crystal & space group & case & experimental value & method & remark & result \\
\hline
Ba3Bi2TeO9 & P-3c1 & based on the r2SCAN crystal structure & - & HSE06 & - & computed energy band gap 3.12 eV \\
B1 rubidium hydride & - & - & formation enthalpy = -52.3 kJ/mol, or -0.271 eV/atom (single crystal, 298 K) & r²SCAN0 & - & formation enthalpy -0.27 eV/atom \\
rocksalt lithium iodide & - & - & static permittivity = 16.85 & PBE & - & static εr 21.6 \\
PbTaSe2 & P-6m2 & - & - & MS2 & - & formation enthalpy -0.67 eV/atom \\
antifluorite diberyllium boride & - & - & formation enthalpy = -16.7 kcal/mol (298 K) & revPBE+D3 & - & formation enthalpy 0.07 eV/atom \\
delafossite cuprous ferrite & - & - & volume = 11.41 Å³/atom (diffraction) & RPBE & - & volume 12.0 A^3/atom \\
P2Se5 (phosphorus pentaselenide) & P2_1/c & - & - & SCAN & - & cell parameter a 7.007 Å; length of lattice vector b 20.972 Å; c lattice constant 5.920 Å; unit-cell angle β 114.10 ° \\
C14 ScMn2 & P6_3/mmc & - & - & r²SCAN+rVV10 & - & spin magnetic moment μS on the manganese atom 3.31 μB \\
Ba3NiSb2O9 & P63mc & - & - & r²SCAN & - & cohesive energy (Ec) 5.02 eV/atom \\
LaV2Al20 & Fd-3m & - & volume = 16.99 Å³/atom (diffraction) & r²SCAN+rVV10 & - & volume 16.5 A^3/atom \\
chalcopyrite cadmium germanium arsenide & - & - & longitudinal speed of sound = 3.78 km/s, Debye temperature = 257 K (chalcopyrite, 4.2 K, from elastic constants) & optB86b-vdW & - & longitudinal wave velocity vl 4.13 km/s; transverse sound velocity vt 2.23 km/s; characteristic Debye temperature Θ 249 K \\
SmRh2 & Fd-3m & - & saturation moment per atom = 0.177 μB (cubic Laves) & revPBE & 4f moments left out & magnetic moment per atom 0.00 μ_B/atom \\
L12 ScRh3 & - & - & volume = 14.93 Å³/atom (diffraction) & MACE-MPA-0 (a learned potential that was trained on PBE), at its own relaxed structure and not DFT's & - & volume 15.3 A^3/atom \\
cubic iron(II,III) oxide & - & - & ordered moment = 3.82 μB (for Fe, A site, polarized neutron diffraction) & rVV10 & - & spin magnetic moment μS on the iron atom 3.37 μB \\
cubic strontium titanate & - & - & - & rev-vdW-DF2 & the highest polar mode's & TO phonon frequency at Γ 529 cm-1 \\
layered perovskite strontium pyroniobate & Cmc2_1 & - & refractive index = 2.16 (at 589 nm, middle principal value) & B3LYP & of the electrons alone, at long wavelengths & real part of the refractive index 2.01; optical anisotropy Δn 0.108 \\
Fe4O5 & Cmcm & - & - & r²SCAN+U & - & formation enthalpy -1.54 eV/atom \\
hcp lutetium & - & - & shear modulus = 27.1 GPa (hcp, 300 K), Young's modulus = 69.4 GPa (polycrystal, 300 K), Poisson's ratio = 0.261 (hcp, 300 K), C11 = 90.25 GPa (hcp, single crystal, 77.2 K), C12 = 32 GPa (hcp, single crystal, 300 K, adiabatic), C13 = 28 GPa (hcp, single crystal, 300 K, adiabatic) & BLYP & - & aggregate shear modulus 29.7 GPa; E_iso 73.2 GPa; aggregate Poisson's ratio 0.230; elastic stiffness c11 85.4 GPa; elastic stiffness c12 27.2 GPa; elastic stiffness c13 23.2 GPa \\
chalcopyrite AgGaS2 & I-42d & - & a = 5.755 Å & HSE06+D3 & - & cell parameter a 5.701 Å; c lattice constant 10.267 Å \\
Na2In2SiS6 & Cc & based on the r2SCAN crystal structure & band gap = 3.27 eV (monoclinic) & G0W0 from r²SCAN, plus r²SCAN's shift by spin-orbit coupling & - & computed energy band gap 4.17 eV \\
Na2B8O13 (disodium octaborate) & P2_1/c & - & - & optB88-vdW & - & computed energy band gap 5.56 eV \\
B2 PdAl & - & - & - & BEEF-vdW & - & volume 14.7 A^3/atom \\
LaTe3 (lanthanum tritelluride) & Cmcm & - & - & r²SCAN, corrected for spin-orbit coupling & - & formation enthalpy -1.24 eV/atom \\
danburite (CaSi2B2O8) & - & - & refractive index = 1.633 (danburite, at 589 nm), size of the birefringence = 0.006 (danburite, single crystal, at 589 nm, approximate, yellow natural gem) & HSE06+D3 & of the electrons alone, at long wavelengths & real part of the refractive index 1.62; optical anisotropy Δn 0.00556 \\
LuNi & Pnma & - & formation enthalpy = -94.59 kJ/mol (powder, high-temperature direct synthesis calorimetry) & optB86b-vdW & - & formation enthalpy -0.52 eV/atom \\
gamma′-trinickel aluminide & - & - & saturation moment per atom = 0.0575 μB (L12) & optB88-vdW & - & magnetic moment per atom 0.18 μ_B/atom \\
orthorhombic calcium silicon nitride & - & - & volume = 12.11 Å³/atom (150 K, diffraction) & rVV10 & - & volume 12.4 A^3/atom \\
LiMgVO4 & Cmcm & - & static permittivity = 9.1 (microwave dielectric measurement) & BLYP & - & static εr 10.0 \\
LiOH (lithium hydroxide) & P4/nmm & - & a = 3.546, c = 4.334 Å (red PbO type) & optB86b-vdW & - & cell parameter a 3.536 Å; c lattice constant 4.268 Å \\
orthorhombic LuFeO3 & Pnma & - & LuFeO3 (P63cm): ordered moment = 2.84 μB (for Fe, 6 K, neutron diffraction) & HSEsol & - & spin magnetic moment μS on the iron atom 3.95 μB \\
La3S4 & I-43d & - & volume = 23.76 Å³/atom (diffraction) & r²SCAN & - & volume 24.0 A^3/atom \\
karrooite (magnesium dititanate) & - & - & a = 3.745, b = 9.749, c = 9.991 Å (powder XRD, on the paper's own axes) & vdW-DF3-opt2 & - & cell parameter a 3.733 Å; length of lattice vector b 9.743 Å; c lattice constant 10.037 Å \\